w-BN in P63mc, +1.5% uniaxial strain along [11-20]
functional: PBEsol
volume per atom: 5.9 Å³ per atom
expt.: unstrained BN (F-43m): volume 5.91 Å³/atom (diffraction)

CdZnS2 in P3m1
functional: PBEsol
volume per atom: 21.8 Å³ per atom